First-principles data

GaMg2SbN4 [Pmn21], start: r²SCAN by G₀W₀@r²SCAN → lowest direct r2SCAN+G0W0 bandgap 3.07 eV, difference between the direct and fundamental band gaps (G0W0 from r2SCAN) 0.00 eV
Mo4Cs2O13 [P-1], start: r²SCAN by G₀W₀@r²SCAN → lowest direct r2SCAN+G0W0 bandgap 5.41 eV, difference between the direct and fundamental band gaps (G0W0 from r2SCAN) 0.01 eV
Y2Zr2O7 [Fd-3m], start: r²SCAN by G₀W₀@r²SCAN → lowest direct r2SCAN+G0W0 bandgap 4.98 eV, difference between the direct and fundamental band gaps (G0W0 from r2SCAN) 0.04 eV
Na2GeSe3 [P21/c], start: r²SCAN by G₀W₀@r²SCAN → lowest direct r2SCAN+G0W0 bandgap 3.32 eV, difference between the direct and fundamental band gaps (G0W0 from r2SCAN) 0.00 eV [lab value: band gap = 2.6 eV (absorption edge in optical transmission)]